Computed values

* In2Ga3P4Sb in R3m: r2SCAN+SOC calculated energy band gap 0.00 eV
* CO2-I, at 2 GPa: HSE06+D3 calculated energy band gap 8.79 eV
* B3Ti in C2/m: HSE03+SOC calculated energy band gap 0.00 eV
* ordered MgAl1.5In1.5 in C222: r2SCAN+rVV10+SOC calculated energy band gap 0.00 eV
* AgPtSb2Yb2 in P-4m2: rMS-RPBEl (remark: 4f levels left out) calculated energy band gap 0.00 eV
* Br3CaCl3MgTl2 in P1: DSH (remark: doubtful: the cells may differ in a second way, such as a distortion that only some of them made, so their differences needn't come from the stated change) calculated energy band gap 5.49 eV
* La2AlInO6 in P21/c: r2SCAN+rVV10 calculated energy band gap 4.83 eV
* ordered InP0.8Sb0.2 in I-4m2, -3% biaxial strain in the (001) plane: hybrid DFT (HSE06) calculated energy band gap 0.68 eV
* Cd6MgSe5Te2 in R3m: GW (G0W0 from r2SCAN) calculated energy band gap 1.06 eV
* wurtzite AsIn, -3% biaxial strain in the (0001) plane: sX-LDA calculated energy band gap 0.16 eV; vs measured: AsIn (wurtzite, P63mc): band gap = 0.44 eV (nanostructure, 300 K, polarized photocurrent spectroscopy)
* Nb2MoRu4Rh in P4/mmm: hybrid DFT (HSE06) calculated energy band gap 0.00 eV
* ordered CsSnBr1.5ClI0.5 in Amm2: DD-r2SCANH calculated energy band gap 1.74 eV
* Al2NP in R3m, at 2.5 GPa: DFT (r2SCAN) calculated energy band gap 0.00 eV
* In2Al2P3Sb in R3m: r2SCANh calculated energy band gap 1.36 eV
* Ag2La4O in I4/mmm: HSE12s calculated energy band gap 0.00 eV
* Cs2MoF5 in P4/mmm: DFT-LDA (remark: not the ground state) calculated energy band gap 0.73 eV